Simulation summary

formula & symmetry & system & method & remark & result & experiment \\
\hline
awaruite (Ni$_3$Fe) & - & - & LDA & - & spin polarisation in the vicinity of the Fermi level -51.84 %; maximum site-projected spin moment 2.707 μB & ordered moment = 3 μB (for Fe, ordered alloy, approximate value, neutron scattering) \\
GeSiO$_4$ & C222$_1$ & neutral Ge self-interstitial (Ge$_{\mathrm{i}}$), 24-atom cell, chemical potentials of the pure elements & GGA-PBEsol & - & formation enthalpy 2.7 eV & - \\
TiVO$_4$ & Pmn2$_1$ & - & AM05 & - & calculated E$_g$ 0.0 eV & - \\
Si$_2$CGe & Pmn2$_1$ & B at the C position (B$_{\mathrm{C}}$), 25% B-doped & GGA-PBEsol & - & N(E) within ~0.4 eV of E$_F$ 0.095 states/eV per atom & - \\
NiAl$_2$ & P$\bar{3}$m1 & Ge at the Al position (Ge$_{\mathrm{Al}}$), 1 in every 18 substituted & LDA & - & N(E) within ~0.4 eV of E$_F$ 0.409 states/eV per atom & - \\
Hf$_2$SnSiO$_8$ & I$\bar{4}$m2 & - & r²SCAN & - & electron effective mass m* 0.58 mₑ & - \\
rhombohedral nickel carbide (10$\bar{1}$0) surface & - & 5.2 Å thin film & LDA & doubtful & N(E) within ~0.2 eV of E$_F$ 0.645 states/eV per atom & - \\
FeCo$_3$ & P4/mmm & - & GGA-PBE & - & N(E) within ~0.2 eV of E$_F$ 1.040 states/eV per atom; mean magnitude of the group velocity on the Fermi surface 3.120 10⁵ m/s; spin polarisation in the vicinity of the Fermi level -70.71 %; maximum site-projected spin moment 2.697 μB & - \\
Ti$_3$Nb$_2$N$_5$ (001) surface & Immm & 15.2 Å thin film & GGA-PBE & - & electron work function 3.5 eV & - \\
HfMoO$_5$ & Pmn2$_1$ & - & GGA-PBEsol & - & mean atomic volume 14 Å3/atom & - \\
α-cesium tin triiodide & - & - & rSCAN & - & calculated E$_g$ 0.5 eV & - \\
PbCdTe$_2$ & R$\bar{3}$m & - & SevenNet-0 (machine-learned potential) & - & B$_0$ 40 GPa & - \\
ZrNb (001) surface & P2$_1$/m & 5.7 Å thin film & GGA-PBE & - & electron work function 3.4 eV & - \\
low quartz (silicon dioxide) & - & (0001) face, 5.5 Å thin film & HSE06@PBE & - & calculated min. direct gap 5.441 eV & bulk SiO2 (P42/mnm): optical gap = 8.75 eV (single crystal, 290 K, optical absorption threshold) \\
W$_3$Ge$_2$Si$_4$ (100) surface & C2/m & 16.0 Å thin film & GGA-PBEsol & - & N(E) within ~0.2 eV of E$_F$ 0.525 states/eV per atom & - \\
Cu$_2$In$_2$SSe$_3$ & C2 & - & r²SCAN & doubtful: it includes the strain energy of another functional's geometry & formation energy -0.6 eV per atom & - \\